First-principles data

Compound  Space group  Case  Theory  Remark  Result  measured
Y2Se2Te  Immm  -  DFT (PBEsol)  -  bulk modulus B0 41 GPa  -
Hg2Be2Se3Te  R3m  -  HSE06 hybrid DFT  -  mean atomic volume 24.3 Å³ per atom  -
AlPd2Ta  Cmmm  -  SCAN  -  D(E) averaged from about 0.4 eV below to about 0.4 eV above EF 0.571 states/eV per atom  -
Ga3AgAs2Se2  P-4m2  -1.2% biaxial strain in the (110) plane  DFT (PBEsol)  -  strain-induced change in total energy 1.684 meV/atom; avg. in-plane stress (+ = tension) -0.999 GPa  -
Pt10RhIr  C2/m  +3% biaxial strain in the (001) plane  HSE12  -  D(E) averaged from about 0.4 eV below to about 0.4 eV above EF 0.982 states/eV per atom; avg. in-plane stress (+ = tension) 3.983 GPa  -
GaMoSb  I4mm  -  AM05  -  D(E) averaged from about 0.2 eV below to about 0.2 eV above EF 0.220 states/eV per atom; mean Fermi speed 3.492 10⁵ m/s; polarization-averaged intraband plasma energy 1.926 eV; intraband plasma frequency ωp (E ∥ ab) 1.765 eV; intraband plasma frequency ωp (E ∥ c) 2.214 eV; ⟨ρλ⟩ (orientational average) 53.79 10⁻¹⁶ Ω m²  -
W2NaCs3O8  P-3m1  -  WC  -  theoretical energy band gap 4.90 eV  -
rhombohedral FeLaO3  R-3c  at 7.5 GPa  DFT-LDA  -  D(E) averaged from about 0.2 eV below to about 0.2 eV above EF 0.661 states/eV per atom; spin polarization near the Fermi level -66.30 %; maximum local spin moment 2.527 μ_B  FeLaO3 (Pnma) at ambient pressure: ordered moment = 4.6 μB (for Fe)
InBiO4  P2/c  -1.5% biaxial strain in the (001) plane  PET-OMAD-S (machine-learned potential)  -  mean atomic volume 12.9 Å³ per atom  -
Ti2N2O  I4/mmm  -  DFT (PBEsol)  doubtful  mean electronic dielectric constant ε∞ 9.809; average κL at room temperature 23.32 W/m·K; phonon thermal conductivity perpendicular to the c-axis at room temperature 24.64 W/m·K; lattice thermal conductivity parallel to c (300 K) 20.67 W/m·K; average lattice thermal conductivity of the isotopically pure crystal at room temperature 23.48 W/m·K; isotropically averaged refractive index n(λ → ∞) 3.132  -
ZnAg2Pd2  I4/mmm  -  HISS  without LO-TO splitting  maximum zone-center phonon frequency (no LO-TO splitting) 209 cm-1  -
RbO2Cl  Cmcm  +5.4% shear strain between [001] and [100]  DFT-LDA  -  strain-induced change in total energy 1.314 meV/atom; σ_shear 0.433 GPa  -
Mg2CaSe3  P-3m1  -  PBEsol on HSE06 bands+SOC  -  isotropically averaged electron mobility μe at room temperature 82.14 cm2/V·s; μe,ab (300 K) 77.40 cm2/V·s; μe,∥c (300 K) 91.63 cm2/V·s; direction-averaged hole drift mobility at room temperature 33.69 cm2/V·s; 300 K ab-plane hole mobility μh 23.57 cm2/V·s; out-of-plane (c-axis) hole mobility at room temperature 53.92 cm2/V·s  -
Ag2RhTi  I4/mmm  at 1.5 GPa  PET-OMat-S (machine-learned potential)  -  mean atomic volume 15.8 Å³ per atom  -
Ca6HfSe2S6  Fm-3m  -  r2SCAN meta-GGA  -  me* 0.57 m0  -
IrCuSiS4  Imma  -  r2SCAN meta-GGA  -  formation energy per atom -0.67 eV atom⁻¹  -
Pd4CuAl3  P4/mmm  -  PET-MAD-S 1.6 (machine-learned potential)  -  bulk modulus B0 145 GPa  -
Pb2TlKBr6  R3  -  rev-vdW-DF2  -  elastic stiffness constant C13 15.75 GPa; elastic stiffness constant C33 14.86 GPa; elastic stiffness constant C44 4.05 GPa; ν (Hill average) 0.409; aggregate compressional wave velocity VP 2.117 km/s; S-wave velocity of the polycrystalline material 0.831 km/s  -
monoclinic HfO2  P2_1/c  at 6 GPa  HSE06 hybrid DFT  -  theoretical Eg^dir 5.882 eV  HfO2 (monoclinic, P21/c) at ambient pressure: smallest direct gap = 5.61 eV (powder, 300 K, diffuse reflectance)
TiAgBr6  P-1  -  DFT (PBEsol)  -  bulk modulus B0 12 GPa  -
CaZnCu  P4/nmm  -  r2SCAN+rVV10  doubtful: it includes the strain energy of another functional's geometry  formation energy per atom -0.15 eV atom⁻¹  -
WVZr2  R-3m  -  DFT (PBEsol)  -  S-wave velocity of the polycrystalline material 2.041 km/s; Debye temperature from elastic constants 260.8 K  -
SnCaO3  Imma  -  r2SCAN meta-GGA  -  formation energy per atom -2.50 eV atom⁻¹  -
In5P3As2  I-4m2  -  r2SCAN meta-GGA  -  formation energy per atom -0.37 eV atom⁻¹  -